[GW (G0W0@PBE)] zinc telluride (ZnTe), +0.75% equibiaxial strain in (001): computed minimum direct energy gap = 2.189 eV [lab value: unstrained ZnTe (F-43m): band gap = 2.2 eV (approximate)]
[MACE-MPA-0+D3(BJ) (machine-learned potential)] cubic Sr₂ZrTiO₆ (Fm-3m): volume = 13.2 Å³ per atom
[GGA-PBEsol] tetragonal niobium monophosphide (NbP) (I4₁md), -3% equibiaxial strain in (110): strain-induced change in total energy = 44.57 meV/atom, average in-plane normal stress (+ tensile, − compressive) = -16.05 GPa
[r2SCAN meta-GGA] monoclinic ordered In₀.₈₇₅Al₀.₁₂₅N (Cm): unit-cell parameter a = 11.27 angstrom, b lattice parameter = 6.975 angstrom, unit cell dimension c = 8.253 angstrom, theoretical density = 6.589 g/cm3, average distance from each atom to its closest neighbor = 2.071 angstrom, β angle of the conventional unit cell = 132.9 °
[PET-OMAD-S+D3(BJ) (machine-learned potential)] rhombohedral dibismuth tritelluride (Bi₂Te₃) (R-3m): volume = 31.5 Å³ per atom [lab value: volume = 33.95 Å³/atom (diffraction)]
[GGA-PBE] trigonal Sn₂SiGe₃ (P3m1): average DOS within approximately ±0.2 eV of the Fermi level = 0.064 states/eV per atom
[GGA-PBEsol] Ti4NiP (P4/mcc), +0.75% biaxial strain in the (100) plane (remark: doubtful): relative change in the (100) interplanar spacing = -0.819 %
[GGA-PBEsol] La2TiMnS6 (Fm-3m): formation enthalpy = -1.46 eV per atom
[MACE-MPA-0+D3(BJ) (machine-learned potential)] rhombohedral Li₂SbNbO₆ (R-3): c44 = 106.3 GPa, Poisson's ratio (Hill) = 0.229, polycrystalline longitudinal elastic wave velocity vl = 7.278 km s⁻¹, polycrystalline shear wave velocity = 4.314 km s⁻¹, θD^el = 645.1 K
[MACE-MPA-0 (machine-learned potential)] NiSnS2 (P-3m1): volume = 18.5 Å³ per atom
[PBE+D3(BJ)] indium monoantimonide (InSb), uniaxially strained by -1% along [001] (remark: without LO-TO splitting): highest optical phonon frequency at Γ = 174 cm⁻¹ [lab value: unstrained InSb (zinc blende, F-43m): highest zone-centre phonon = 180 cm⁻¹ (Raman spectroscopy)]
[GW (G0W0@PBE)] hexagonal indium(II) sulfide (InS) (P6₃/mmc): computed minimum direct energy gap = 1.481 eV [lab value: InS (β, orthorhombic): smallest direct gap = 2.58 eV]
[GGA-PBE] tetragonal AuSn₂ (I4/mmm), -3.6% equibiaxial strain in (001): volume = 24.1 Å³ per atom [lab value: unstrained AuSn2 (Pbca): volume = 23.88 Å³/atom (diffraction)]
[MACE-MPA-0 (machine-learned potential)] cubic HfOSe (F-43m) (remark: without LO-TO splitting): highest optical phonon frequency at Γ = 258 cm⁻¹
[DFT-LDA] orthorhombic Ag₆AlSb (Pmm2): average DOS within approximately ±0.2 eV of the Fermi level = 0.252 states/eV per atom
[r2SCAN+rVV10] 2H graphite (carbon), +1% equibiaxial strain in (0001): min. optical phonon freq. at Γ (imag. as negative) = 46.73 cm⁻¹